DFT results

Q: What does r²SCAN give for NiRhSnTi in No. 216?
A: The volume is 15 Å³ per atom.

Q: What does r2SCAN+rVV10 give for Al2Se3 in Cc?
A: The volume is 25 Å³ per atom.
As measured, it has a volume of 24.63 Å³/atom (diffraction).

Q: What does r²SCAN give for Ga₄La₂PdZn₃ in No. 115?
A: The volume is 20 Å³ per atom.

Task: estimate the r2SCAN+rVV10 result for Bi₂Ca₂PSc₂ in No. 139.
Answer: volume 28 Å³ per atom

Q: What does r²SCAN give for As₆Ba₂O₁₁ in No. 1?
A: The volume is 17 Å³ per atom.

Q: What does r²SCAN give for Li3CuV4O12 in C2?
A: The volume is 13 Å³ per atom.

Q: What does r²SCAN give for La6Co2Ge in Immm?
A: The volume is 28 Å³ per atom.

Task: estimate the r²SCAN result for GeLaSn in No. 63.
Answer: volume 27 Å³ per atom